First-principles data

Sb₂Se₂Te, 2D slab, both in-plane lattice constants changed by +2.25% | PBEsol | mean distance to the nearest neighbour: 2.912 Å | height between the outermost atoms: 6.767 Å | shortest distance from Sb to its first shell of neighbours: 2.814 Å | longest distance from Sb to its first shell of neighbours: 3.001 Å
Ba₃CaOSb₂ [#123] | MACE-MPA-0 (machine-learned potential) (remark: without LO-TO splitting) | highest zone-center phonon frequency: 364 cm-1
rock-salt VN [Fm-3m] | PBE | volume: 8.7 Å³/atom; vs experimental value: volume 8.77 Å³/atom (diffraction)
CrNiO₆Ti₂ [#146] | PBE (remark: not the ground state) | density of states within about 0.2 eV of the Fermi level: 0.520 states/eV per atom | spin polarisation near the Fermi level: -72.25 % | largest spin moment on one atom: 2.656 μB
BiVAs2Cl2 [P-6m2] | r2SCAN+rVV10 | net magnetic moment: 0.16 μB/atom
FeNi [Pm-3m] | PET-OMat-S (machine-learned potential) (remark: without LO-TO splitting) | highest zone-center phonon frequency: 223 cm-1
GaO₇PSr₃ [#186] | r2SCAN (remark: doubtful) | hole mass (harmonic mean over directions): 6.995 m_e
BiIr₂NbS₈ [#31], biaxially strained by +2% in the (001) plane | r2SCAN+D3(BJ) | longest distance from S to its first shell of neighbours: 2.678 Å | strain normal to the (001) plane: -1.911 %